Computed values

We ran HSE on Cs$_{3}$AlGe$_{2}$O$_{7}$ in C2/c, #15 and found that its computed energy band gap is 5.4 eV. We ran HSE on ZnGa2SiN4 in I-42m and found that its computed energy band gap is 3.9 eV. We ran GW (G₀W₀@r²SCAN) on Na$_{2}$Li$_{2}$CaP$_{2}$ in R$\bar{3}$m, #166 and found that its computed energy band gap is 2.4 eV. We ran r²SCAN on NaPbP in P63mc and found that its computed energy band gap is 0.6 eV. We ran HSE on BiPO$_{4}$ in I$\bar{4}$2m, #121 and found that its computed energy band gap is 5.1 eV. When BiPO4 (P21/c) is measured, the band gap is 3.92 eV (powder, diffuse reflectance). We ran LDA on Y$_{3}$Ag$_{3}$Hg$_{2}$ in P$\bar{6}$2m, #189 and found that its computed energy band gap is 0.0 eV. When PbBr$_{2}$ in Pnnm, #58 is calculated with r²SCAN, the computed energy band gap is 3.0 eV. As measured, PbBr2 (Pnma) has a band gap of 4.23 eV (from exciton spectrum). When Ho$_{5}$O$_{7}$Cl in R$\bar{3}$m, #166 is calculated with HSE (remark: 4f levels left out), the computed energy band gap is 5.8 eV. We ran HSE on SnSiO$_{4}$ in P2/c, #13 and found that its computed energy band gap is 4.6 eV. We ran HSE on BiCdO$_{2}$I in I4mm, #107 and found that its computed energy band gap is 2.5 eV. In experiments on BiCdO2I (alloy, I4/mmm), the band gap is 2.52 eV (nanostructure, optical absorption edge). When Na$_{4}$IBr$_{3}$ in Pm$\bar{3}$m, #221 is calculated with DD-RSH-CAM with spin-orbit coupling, the computed energy band gap is 6.7 eV. When NaNbO$_{2}$ in P6$_{3}$/mmc, #194 is calculated with HSE, the computed energy band gap is 2.3 eV. We ran r²SCAN on BaRe$_{2}$O$_{8}$ in R$\bar{3}$, #148 and found that its computed energy band gap is 4.7 eV. We ran HSE on CsLuTe2 in R-3m and found that its computed energy band gap is 2.0 eV. We ran r²SCAN+rVV10 on CaBeC in Pnma, #62 and found that its computed energy band gap is 1.1 eV. We ran HSE on lithium niobate-type MgTiO$_{3}$ and found that its computed energy band gap is 5.1 eV. Experimentally, MgTiO3 (geikielite, R-3) has a band gap of 3.7 eV.